First-principles data

Calculations on monoclinic ThSeS (space group P21/c) with r2SCAN+rVV10 yield a mass per unit volume of 6.73 g cm⁻³, a formation energy with respect to competing phases of 121 meV/atom and a cohesive energy per atom of 6.17 eV/atom.
Calculations on monoclinic FeLiF4 (space group Cm) with r2SCAN+U yield a volume per atom of 16.8 A^3/atom.
With DFT-PBE, we obtain for tetragonal AlMnSi (space group P4/nmm) a volume per atom of 12.2 A^3/atom.
Experiment gives MnSiO3 (P21/c) a volume of 11.39 Å³/atom (diffraction). Calculations on MnSiO3 clinopyroxene with r2SCAN+U+rVV10 yield a volume per atom of 11.3 A^3/atom.
With r2SCAN+rVV10, we obtain for K3TlBr4 (space group Pm-3m) a calculated band gap of 3.22 eV.
Calculations on KGdO2 (space group R-3m) with DFT (r2SCAN) yield a calculated band gap of 4.20 eV.
When AgCl (Fm-3m) is measured, the smallest direct gap is 5.1 eV (roughly, at an unstated temperature, from the absorption edge). Calculations on rhombohedral AgCl (space group R3m) with hybrid DFT (HSE06) yield a calculated Eg^dir of 0.69 eV.
With DFT (r2SCAN), we obtain for tetragonal BiMnBaSb (space group I4/mmm) a volume per atom of 32.2 A^3/atom.
Calculations on tetragonal CmCuPO (space group P4/nmm) with DFT (r2SCAN) yield a formation energy per atom of -1.82 eV/atom.
With r2SCAN+rVV10, we obtain for trigonal HgAgSBr (space group P31) a calculated band gap of 1.56 eV.
Calculations on orthorhombic Al3PS3 (space group Pmn21) with hybrid DFT (HSE06) yield a calculated Eg^dir of 2.63 eV.
Calculations on orthorhombic Cu4YGd (space group Imm2) with DFT (r2SCAN) yield a bulk modulus of 85 GPa.
Calculations on monoclinic NbTiS2 (space group P21/m) with DFT (r2SCAN) yield a magnetic moment of 0.00 μB per atom.
Calculations on stannite Cu2CdSiTe4 (space group I-42m) with HSEsol yield a calculated band gap of 1.33 eV.
Calculations on hexagonal LiNa2Sb (space group P63/mmc) with DFT (r2SCAN) yield a mass per unit volume of 2.82 g cm⁻³, a formation energy with respect to competing phases of -4 meV/atom and a cohesive energy per atom of 2.21 eV/atom.
With DFT (r2SCAN), we obtain for Li2MgV3O8 (space group P4332) a volume per atom of 10.1 A^3/atom.
With DFT-PBE, we obtain for tetragonal MnAgCs2Cl6 (space group P42/mnm) a maximum local moment m_max of 3.55 Bohr magnetons, a magnetisation μ0M of 0.16 T and a min(E_non-FM) − EFM of 4 meV per magnetic atom.
With DFT (r2SCAN), we obtain for monoclinic MoFeLa2O6 (space group P21/c) a maximum local moment m_max of 3.72 Bohr magnetons, a magnetisation μ0M of 0.18 T and a min(E_non-FM) − EFM of -201 meV per magnetic atom.
Experiment gives Ag2Se (P212121) a band gap of 0.08 eV (293 K). Calculations on Ag2Se (space group Cmcm) (no spin) with DFT (r2SCAN) yield a calculated band gap of 0.89 eV.
With r2SCAN+rVV10, we obtain for K2SO3 (space group P-3m1) a mass per unit volume of 2.53 g cm⁻³, a formation energy with respect to competing phases of 89 meV/atom and a cohesive energy per atom of 4.15 eV/atom.
With DFT (r2SCAN), we obtain for cubic Ni4YCa (space group F-43m) (element: H) an average binding energy of interstitial H of 0.47 eV/atom, a ΔV/V0 on H insertion of 27.8 %, a hydrogen uptake in atoms per formula unit of 6, an energy above the convex hull of competing phases when fully loaded with hydrogen of 97 meV/atom and a hydrogen-induced volume expansion per H atom of 4.2 Å3.
With DFT (r2SCAN), we obtain for Na2SnTeO6 (space group P21/c) a mass per unit volume of 5.65 g cm⁻³, a formation energy with respect to competing phases of 43 meV/atom and a cohesive energy per atom of 4.11 eV/atom.
As measured, Zn2SrN2 (P-3m1) has a band gap of 1.6 eV (powder). Calculations on trigonal Zn2SrN2 (space group P-3m1) with HSEsol yield a calculated band gap of 1.76 eV.
In the lab, CuGdSi (AlB2 type, P6/mmm) shows a saturation moment per atom of 2.3 μB. Calculations on hexagonal CuGdSi (space group P63/mmc) with DFT (r2SCAN) yield a magnetic moment of 2.40 μB per atom.